First-principles data

According to PET-MAD-S 1.6 (machine-learned potential), HfTi2AlB (space group P4/mmm) has a lowest optical-branch frequency at the BZ center (negative for an imaginary mode) of 161.8 1/cm.
When unstrained Co2FeAl (Fm-3m) is measured, the saturation moment per atom is 1.317 μB. According to LDA, Co₂FeAl (space group Fm3̄m) (ε_biax = -1% in the (001) plane) has a net magnetic moment μ of 1.19 μB per atom.
At the PBEsol level, ordered In₀.₈Al₀.₂P (space group I4̄) shows a mean atomic volume of 24.3 Å3/atom.
According to HSE06, ilmenite nickel titanate (space group R3̄) (uniaxially strained by -1.5% along [0001], zero transverse strain) (remark: not the ground state) has a lowest optical-branch frequency at the BZ center (negative for an imaginary mode) of 197.3 1/cm.